Simulation summary

DFT-HSE06 predicts that rhombohedral B1 N4 Sb1 Si1 (space group R3, no. 146) has a volume of 14.5 Å³ per atom. BEEF-vdW predicts that trigonal As2 In4 N1 Sb1 (space group P3m1, no. 156) has an electronic density of states near the Fermi level (within about 0.2 eV) of 0.155 states/eV per atom. rVV10 predicts that monoclinic Cu2 Hg1 Se3 Sn1 Te1 (space group Cm, no. 8) has a calculated energy gap of 0.00 eV. DFT-r2SCAN predicts that hexagonal Ge1 K1 Sb1 (space group P6$_3$mc, no. 186) has a formation enthalpy of -0.33 eV/atom. DFT-r2SCAN predicts that BaCu2Se2 (space group I4/mmm) has a formation enthalpy of -1.02 eV/atom. DFT-PBEsol predicts that hexagonal Ba1 Cu1 Ni1 Si1 (space group P6$_3$mc, no. 186) has an electronic density of states near the Fermi level (within about 0.2 eV) of 0.540 states/eV per atom, an arithmetic mean of the Voigt and Reuss shear moduli of 29.72 GPa, a Hill-averaged Young's modulus of 78.56 GPa, a C11 of 161.5 GPa, a C12 of 60.32 GPa and a C13 of 30.58 GPa. AM05 gives orthorhombic Nb5 Pd1 (space group Cmmm, no. 65) ((010) plane strained biaxially by +2%) an electronic density of states near the Fermi level (within about 0.2 eV) of 0.882 states/eV per atom, an energy difference ΔE with respect to the unstrained lattice of 11.29 meV atom⁻¹ and a direction-averaged in-plane stress σ$_{ip}$ (positive for tension) of 5.261 GPa. DFT-HSE06 gives hexagonal Au1 B1 Ca1 (space group P-6m2, no. 187) (constrained to the CaIrB lattice) (remark: doubtful) a Fermi velocity averaged over the Fermi surface of 6.805 10⁵ m/s. DFT-HSE06 gives monoclinic Au2 In1 Sb1 (space group Pm, no. 6) (uniaxially strained by +0.75% along [010]) (remark: doubtful: it relaxed to a cell whose proportions differ from the given one's by over 8%) a calculated energy gap of 0.00 eV. DFT-PBEsol predicts that trigonal Mn8 Se1 Te7 (space group P3m1, no. 156) (remark: not the ground state) has a calculated energy gap of 0.00 eV. AM05 predicts that 2H-YCuO$_2$ (space group P6$_3$/mmc, no. 194) ((0001) plane strained biaxially by +1%) has a volume of 15.4 Å³ per atom. DFT-HSE06 gives tetragonal Co6 Mo1 Ta1 (space group P4/mmm, no. 123) an electronic density of states near the Fermi level (within about 0.2 eV) of 0.598 states/eV per atom. DFT-PBEsol gives tetragonal Ag1 Pd5 V2 (space group I4/mmm, no. 139) (constrained to the V$_2$NiPd$_5$ lattice) (remark: without LO-TO splitting) a top zone-centre optical mode of 282 cm⁻¹. MACE-MPA-0 (machine-learned potential) predicts that LiSc2TaO6 (space group R3) (+2.25% biaxial strain in the (0001) plane) has an energy difference ΔE with respect to the unstrained lattice of 10.39 meV atom⁻¹ and a direction-averaged in-plane stress σ$_{ip}$ (positive for tension) of 6.066 GPa. DFT-PBEsol predicts that rhombohedral Pb7 S1 Se5 Te1 (space group R3m, no. 160) has an arithmetic mean of the Voigt and Reuss shear moduli of 29.84 GPa, a Hill-averaged Young's modulus of 75.41 GPa, a C11 of 91.35 GPa, a C12 of 26.98 GPa and a C13 of 41.53 GPa. MS-PBEl gives orthorhombic Ba1 Bi1 Se3 (space group Imma, no. 74) an electronic density of states near the Fermi level (within about 0.2 eV) of 0.184 states/eV per atom. WC predicts that hexagonal Ir1 La1 Zn1 (space group P-6m2, no. 187) has a formation enthalpy of -0.51 eV/atom. HSE06+D3(BJ) gives rhombohedral C2 F6 O6 Se2 Zn1 (space group R-3, no. 148) a CBM effective mass of 0.93 m_e. DFT-PBEsol gives monoclinic In2 Se1 Y2 (space group C2/m, no. 12) an electronic density of states near the Fermi level (within about 0.4 eV) of 0.289 states/eV per atom and a highest Γ-point phonon frequency of the simulation cell of 208.4 cm⁻¹. rSCAN predicts that cubic Bi3 Sb1 Tl4 (space group P-43m, no. 215) has a volume of 40.5 Å³ per atom. DFT-PBEsol gives orthorhombic O4 Pb1 Sr2 (space group Pbam, no. 55) a formation enthalpy of -2.14 eV/atom. Experiment gives O4 Pb1 Sr2 (Pbam) a formation enthalpy of -1565 kJ/mol (powder, 298.15 K, isoperibol solution calorimetry in 6M HCl). DFT (LDA) gives trigonal Ge1 S1 Se5 Si2 (space group P3m1, no. 156) a calculated energy gap of 0.00 eV. r2SCAN+D3(BJ)-ATM predicts that monoclinic Ba1 Be1 O4 Si1 (space group Cm, no. 8) has a one-third of the trace of the high-frequency dielectric tensor of 2.824 and a long-wavelength index of refraction (isotropic average) of 1.680. DFT-PBEsol predicts that tetragonal Hf2 In1 W1 (space group P4/mmm, no. 123) has a volume of 19.5 Å³ per atom. PET-OMAD-S (machine-learned potential) predicts that tetragonal Al1 Sc2 Zn1 (space group P4/mmm, no. 123) ((110) plane strained biaxially by +2%) (remark: without LO-TO splitting) has a top zone-centre optical mode of 268 cm⁻¹. DFT-PBEsol gives Ga3AlSb2As2 (space group Amm2) an arithmetic mean of the Voigt and Reuss shear moduli of 33.66 GPa, a Hill-averaged Young's modulus of 84.83 GPa, a highest Γ-point phonon frequency of the simulation cell of 337.7 cm⁻¹, an E$_{mix}$ (ref. Ga$_3$AlSb$_4$ and Ga$_3$AlAs$_4$, both Amm2) of 31.51 meV atom⁻¹, a Hill-averaged Poisson ratio of 0.260 and a calculated Vickers hardness (empirical relation) of 5.082 GPa. DFT-r2SCAN predicts that rhombohedral Co2 Ge2 Ni1 (space group R3m, no. 160) (under 8 GPa pressure) has a volume of 11.3 Å³ per atom. DFT-r2SCAN gives TiPdPtGa (space group F-43m) (on the lattice of TiPdNiGa) (remark: without LO-TO splitting) a top zone-centre optical mode of 251 cm⁻¹. HISS predicts that tetragonal Co2 Mn1 Pt1 (space group P4/mmm, no. 123) has a net spin moment of 2.14 μB per atom. PET-MAD-S 1.6 (machine-learned potential) predicts that trigonal Hf2 N2 S1 (space group P-3m1, no. 164) (uniaxially strained by +2.25% along [0001]) has a volume of 14.4 Å³ per atom. BLYP predicts that Li3Zr3PdPt2Ga3 (space group Imm2) has a volume of 16.7 Å³ per atom. optB88-vdW gives orthorhombic Ba1 F6 Ge2 (space group Immm, no. 71) a calculated energy gap of 4.02 eV.